DFT results

Crystal	Symmetry	System	Functional	Remark	Result	lab value
Cu2ZnZrS4	I-42m	-	DFT-LDA	doubtful	CBM effective mass 0.72 m₀	-
AlNi₂Ag	F-43m, no. 216	-	DFT-LDA	-	mean density of states in a window of roughly ±0.2 eV centred on EF 0.559 states/eV per atom; ⟨vF⟩ 5.769 10⁵ m/s	-
hexagonal Pd₂Ge	P-62m, no. 189	+3% equibiaxial strain in (0001)	r²SCAN+rVV10	-	mean density of states in a window of roughly ±0.2 eV centred on EF 0.230 states/eV per atom	-
carborundum	P3m1, no. 156	+1.5% equibiaxial strain in (10-10)	PET-OMAD-S (machine-learned potential)	-	strain energy 7.261 meV atom⁻¹; mean in-plane stress σ∥ (positive = tensile) 7.388 GPa	-
fluorite-type cobalt disilicide	-	2 GPa	rSCAN	-	average volume per atom 12.5 Å^3/atom	CoSi2 (Fm-3m) at ambient pressure: volume = 12.87 Å³/atom (diffraction)
LiSiNO	Pca2₁, no. 29	under uniaxial strain of -3.6% in the [010] direction, other dimensions fixed	HSE06@PBE	-	calculated Eg 7.16 eV	-
AlFeLa₂O₆	P4/mmm, no. 123	-	GGA-PBE	doubtful	magnetic moment 0.25 μB per atom	-
Al₇Ag	P-6m2, no. 187	-	EAM (force field)	-	B0 88 GPa	-